Simulation summary

- AuPS$_{2}$ (Cm, monoclinic), +0.8% strain applied along the [001] axis: PBEsol+D3(BJ) strain energy E$_{s}$ 0.167 meV atom⁻¹, uniaxial stress σ (positive in tension) 0.367 GPa
- Ta$_{2}$AuAl (P4/mmm, tetragonal): HSEsol cell volume per atom 16.4 Å³/atom
- ordered In$_{0.4}$Al$_{0.6}$As$_{0.4}$Sb$_{0.6}$ (R3m, rhombohedral): r2SCAN meta-GGA electron band mass 0.06 m0
- Rh$_{2}$CuAl (P4/mmm, tetragonal): HSE06 hybrid DFT near-Fermi-level density of states (DOS, window half-width ≈ 0.2 eV) 0.599 states/eV per atom, Fermi velocity averaged over the Fermi surface 4.339 10⁵ m/s
- In$_{3}$Al$_{4}$P$_{4}$As$_{3}$ (R3m, rhombohedral): HSE12s cell volume per atom 23.6 Å³/atom
- TiV5Al2C4 (P3m1): PET-OMAD-S (machine-learned potential) cell volume per atom 11.0 Å³/atom
- CsClI6 (R-3m): DFT-LDA ΔE$_{f}$ -0.93 eV atom⁻¹
- Nd$_{3}$SiN (Pm$\bar{3}$m, cubic): PBEsol+U+SOC net magnetic moment μ 1.88 μB per atom
- BaBrI (P4/nmm, tetragonal): DFT (PBEsol) total (electronic + ionic) dielectric constant 10.7 [experiment: BaBrI (orthorhombic, Pnma): static permittivity 9.93 (capacitance measurement)]
- Ca2WSe5 (C2): r2SCAN meta-GGA (remark: doubtful) mean electronic dielectric constant ε$_{∞}$ 7.730, isotropically averaged refractive index n(λ → ∞) 2.780
- Li$_{2}$HfI$_{6}$ (R$\bar{3}$, rhombohedral): DD-r2SCANH calculated E$_{gap}$ 3.79 eV
- ordered Mg$_{0.25}$Cd$_{0.5}$Zn$_{0.25}$Se (Pmm2, orthorhombic): PET-MAD-S 1.6+D3(BJ) (machine-learned potential) cell volume per atom 26.1 Å³/atom
- CsGeSe$_{3}$ (P$\bar{1}$, triclinic): HSE06 hybrid DFT calculated E$_{gap}$ 2.28 eV
- Ag$_{2}$ZnSiS$_{2}$Te$_{2}$ (Fmm2, orthorhombic): PET-OMAD-S (machine-learned potential) (remark: without LO-TO splitting) highest optical phonon frequency at Γ 426 cm-1
- CdGe$_{3}$C$_{2}$ (P3m1, trigonal), under an applied pressure of 5 GPa: DFT (PBEsol) cell volume per atom 15.6 Å³/atom
- CsCdClBr$_{2}$ (P2$_{1}$/m, monoclinic): r2SCAN+D3(BJ)-ATM ΔE$_{f}$ -1.68 eV atom⁻¹
- Nb3In (Cmmm): rev-vdW-DF2 (remark: doubtful: it includes the strain energy of another functional's geometry) ΔE$_{f}$ 0.05 eV atom⁻¹
- Li4Cl3Br (Pm-3m), +1.2% biaxial strain in the (001) plane: WC strain energy E$_{s}$ 0.682 meV atom⁻¹, average of the two in-plane principal stresses (tension taken as positive) 0.795 GPa
- chalcopyrite MgSiN$_{2}$: HSE06 hybrid DFT calculated E$_{gap}$ 4.79 eV [experiment: MgSiN2 (Pna21): band gap 5.6 eV (X-ray emission and absorption)]
- Ag$_{2}$ScF$_{5}$ (Immm, orthorhombic), under an applied pressure of 6 GPa: HSE06 hybrid DFT calculated minimum direct band gap 3.494 eV
- Sr3SiCl2 (Immm): r2SCAN meta-GGA a-axis length 4.558 Å, b-axis lattice constant 6.163 Å, unit cell dimension c 13.39 Å, mass per unit volume 3.196 g/cm^3, avg. NN distance r$_{NN}$ 3.070 Å, mean interatomic distance between strontium and its 6 nearest neighbouring atoms 3.158 Å
- IrB$_{3}$ (P$\bar{6}$m2, hexagonal): DFT-LDA near-Fermi-level density of states (DOS, window half-width ≈ 0.2 eV) 0.388 states/eV per atom, Fermi velocity averaged over the Fermi surface 5.909 10⁵ m/s
- Ni$_{2}$Co$_{3}$ (I4/mmm, tetragonal): PET-OMat-S (machine-learned potential) (remark: without LO-TO splitting) highest optical phonon frequency at Γ 243 cm-1
- MoSi2-type Au2Al (I4/mmm): DFT-LDA near-Fermi-level density of states (DOS, window half-width ≈ 0.2 eV) 0.229 states/eV per atom, Fermi velocity averaged over the Fermi surface 11.82 10⁵ m/s